Q: What does PBEsol+DMFT give for MoSi₂Zr₂ in No. 127 (+5.4% [110]/[001] shear strain)?
A: The largest paramagnetic-state d-shell local moment at long times is 0.098 Bohr magnetons, the maximum instantaneous local moment of a d shell is 1.745 Bohr magnetons and the quasiparticle mass enhancement 1/Z is 1.061.

Q: What does HSEsol give for Al₃Co₂ in No. 164 (+2% (11-20) biaxial strain)?
A: The theoretical bandgap energy is 0.00 eV.

Q: What does PET-OMat-S (machine-learned potential) give for V4CrMn in P4/mmm (-1.2% biaxial strain in the (100) plane)?
A: The E_strain is 4.314 meV/atom and the avg. in-plane stress (+ = tension) is -4.635 GPa.

Task: estimate the SCAN+rVV10 result for Pd₂Si in No. 139.
Answer: mean atomic volume 13.7 Å3/atom
Experiment gives Pd2Si (P-62m) a volume of 13.94 Å³/atom (diffraction).

Task: estimate the r2SCAN meta-GGA result for Ge₂Ta in No. 62.
Answer: bulk modulus K 154 GPa

Task: estimate the DFT-LDA result for ordered Sn₀.₅Ge₀.₅AlP₂ in No. 42.
Answer: DOS within ~0.4 eV of EF 0.196 states/eV per atom

Task: estimate the DFT (PBEsol) result for AlGa4NP4 in P1 (-1.6% biaxial strain in the (001) plane).
Answer: hole conductivity effective mass (directional harmonic mean) 0.327 mₑ, E_strain 5.492 meV/atom and avg. in-plane stress (+ = tension) -3.072 GPa

Q: What does DFT (PBEsol) give for MgLa2ZrO6 in R-3 (+1.5% biaxial strain in the (0001) plane, other dimensions held)?
A: The hole conductivity effective mass (directional harmonic mean) is 1.118 mₑ, the median optical transition energy E_med is 7.900 eV, the E_strain is 6.621 meV/atom and the avg. in-plane stress (+ = tension) is 5.663 GPa.